At the rigid-ion Morse (force field) level, tetragonal ZrFe₂SrO₆ in P4/mmm shows a lowest optical phonon frequency at Γ (imaginary shown as negative) of -183.4 cm-1.
According to DFT-PBE, cubic Fe₃Mo₃B in Fd3̄m has an atomic volume of 12 Å^3/atom.
At the DFT-PBEsol level, InVO4 in I41/a shows an atomic volume of 11 Å^3/atom. Experiment gives InVO4 (Cmcm) a volume of 13.53 Å³/atom (diffraction).
According to DFT-PBE, orthorhombic Cr₃Hf₂B₆ in Cmmm has a unit-cell edge length a of 7.394 Å, a b-axis lattice constant of 8.849 Å and a unit-cell parameter c of 3.381 Å.
At the PET-MAD-S 1.6 (machine-learned potential) level, Sc4InN5 in R-3m shows a G_VRH of 143.9 GPa, a Young's modulus (Voigt–Reuss–Hill average) of 347.3 GPa, an elastic stiffness coefficient c11 of 409.6 GPa, an elastic stiffness coefficient c12 of 97.99 GPa, an elastic stiffness coefficient c13 of 88.28 GPa and an elastic stiffness coefficient c33 of 407.6 GPa.
According to PET-OMAD-S (machine-learned potential), orthorhombic Bi₂Ag₂Au in Cmce (at a pressure of 2 GPa) has an atomic volume of 22 Å^3/atom.
According to MACE-MPA-0 (machine-learned potential), trigonal Al₂AgCo in P3m1 has a G_VRH of 36.84 GPa, a Young's modulus (Voigt–Reuss–Hill average) of 99.38 GPa, an elastic stiffness coefficient c11 of 159.7 GPa, an elastic stiffness coefficient c12 of 85.89 GPa, an elastic stiffness coefficient c13 of 75.17 GPa and an elastic stiffness coefficient c33 of 194.6 GPa.
According to PET-OMat-S (machine-learned potential), Sn3Ge5 in P3m1 (-0.5% biaxial strain in the (0001) plane) has an energy relative to the unstrained structure of 0.542 meV per atom and a mean in-plane stress σ_∥ (positive = tensile) of -0.602 GPa.
At the GW (G₀W₀@PBE) level, In3AlP4 in Cm (-2.4% uniaxial strain along [001]) shows a computed band gap of 1.7 eV. As measured, In3AlP4 (alloy, P63mc) has a band gap of 2.05 eV (nanostructure, 300 K, cathodoluminescence).
At the revPBE level, orthorhombic SnCN₂H₅Br₃ in Amm2 shows a computed smallest direct gap of 0.911 eV.
According to DFT-PBE, SiGe in Pm has a computed band gap of 0.4 eV. In the lab, Si0.5Ge0.5 (alloy, amorphous) shows an optical gap of 1.45 eV (film, hydrogenated a-Si,Ge:H, about 50 at.% Ge, glow discharge, Tauc plot).
According to LAK, tetragonal ordered Sn₀.₁Si₀.₉ in I4̄m2 has a hole eff. mass (directional harmonic avg.) of 0.233 m_e.